DFT results

According to DFT-r2SCAN, As<sub>3</sub>AuO<sub>6</sub> (C2/m, no. 12) (at 2 gigapascals) has a volume of 13.6 Å³/atom.

At the PBEsol+DMFT level, CoFeAs (F-43m, no. 216) shows a computed E<sub>g</sub> of 0.00 eV.

According to AM05, MnCo<sub>3</sub>Ga<sub>4</sub> (P4/mmm, no. 123) has a DOS within ~0.2 eV of E<sub>F</sub> of 0.442 states/eV per atom, a spin polarisation of the electronic states near the Fermi level of -0.92 % and a maximum site-projected spin moment of 2.370 μB.

According to r2SCAN+D3(BJ)-ATM, C<sub>9</sub>H<sub>7</sub>N<sub>5</sub> (P-1, no. 2) has a computed E<sub>g</sub> of 3.92 eV.

At the DFT-HSE06 level, W<sub>2</sub>B<sub>3</sub> (Cmcm, no. 63) shows a volume of 9.3 Å³/atom.

According to PET-MAD-S 1.6 (machine-learned potential), Hg3RbNa2BiAs (P3m1) has a minimum optical phonon frequency ω<sub>min</sub> at the Γ point (imaginary modes negative) of 19.32 cm-1.

According to MVS, LaCmBr3Cl3 (P-6) has a magnetic moment of 0.88 Bohr magnetons per atom.

According to DFT-r2SCAN, CeCoGeH (P4/nmm) (-1.6% biaxial strain in the (110) plane) (remark: doubtful: the average over energy may be far from the value at the Fermi level itself, and can even change the other way) has a DOS within ~0.2 eV of E<sub>F</sub> of 0.903 states/eV per atom.

At the DFT-r2SCAN level, ScAg5 (C2/m) shows a DOS within ~0.2 eV of E<sub>F</sub> of 0.454 states/eV per atom.

According to DFT-r2SCAN, Zr<sub>2</sub>Mo<sub>3</sub>WO<sub>16</sub> (P1, no. 1) has a volume of 13.1 Å³/atom.

According to r2SCAN+D3(BJ), CaAu<sub>2</sub>GeS<sub>2</sub>Se<sub>2</sub> (C2, no. 5) ((100)-plane biaxial strain: +2.4%) has a volume of 24.8 Å³/atom.

According to DFT (LDA), Ti<sub>2</sub>Pt<sub>3</sub>Ni<sub>3</sub> (Pmmm, no. 47) (remark: doubtful: the average over energy may be far from the value at the Fermi level itself, and can even change the other way) has a DOS within ~0.2 eV of E<sub>F</sub> of 0.349 states/eV per atom.

At the DFT-r2SCAN level, EuHg2 (P6/mmm) (remark: doubtful: it includes the strain energy of another functional's geometry) shows a heat of formation of -0.55 eV atom⁻¹.

According to EAM (force field), Ag2Cu5 (I4/mmm) (started as I4/mmm) has a minimum optical phonon frequency ω<sub>min</sub> at the Γ point (imaginary modes negative) of 66.57 cm-1.

According to DFT-r2SCAN, MgZnGa2Al2O8 (Imm2) (-1% biaxial strain in the (001) plane) has a computed E<sub>g</sub> of 4.33 eV.

At the MACE-MPA-0 (machine-learned potential) level, Hf<sub>2</sub>AlN (R3m, no. 160) shows a heat of formation of -1.08 eV atom⁻¹.

At the DFT-HSE06 level, Pb<sub>2</sub>H<sub>4</sub>O<sub>2</sub>SSe (Pc, no. 7) shows a computed E<sub>g</sub> of 1.74 eV.

According to DFT-PBEsol, AgCd<sub>2</sub>AlSe<sub>4</sub> (Cm, no. 8) (remark: doubtful: the gap is so narrow that the bands may be inverted) has a hole conductivity effective mass (directional harmonic mean) of 0.146 m_0.

At the DFT-PBEsol level, Zr<sub>3</sub>O (R32, no. 155) shows a volume of 17.4 Å³/atom. Experiment gives Zr3O (R-3c) a volume of 17.83 Å³/atom (diffraction).

At the DFT-PBEsol level, Y<sub>2</sub>Sn<sub>3</sub> (Cmcm, no. 63) shows a volume of 27.4 Å³/atom.

According to DFT-HSE06, MgZnTe2 (Pmn21) (+2% uniaxial strain along [100]) has a volume of 31.5 Å³/atom.

At the DFT-HSE06 level, UVC<sub>2</sub> (Pnma, no. 62) (+2.25% strain along [001], no Poisson relaxation) shows a computed E<sub>g</sub> of 0.00 eV.

At the GAM level, MnBiO (R-3m, no. 166) shows a magnetic moment of 1.43 Bohr magnetons per atom.

According to DFT-HSE06, Pb<sub>3</sub>SnSeTe<sub>2</sub>S (Pmm2, no. 25) (+1.6% biaxial strain parallel to (001), zero out-of-plane strain) has a computed E<sub>g</sub> of 0.57 eV.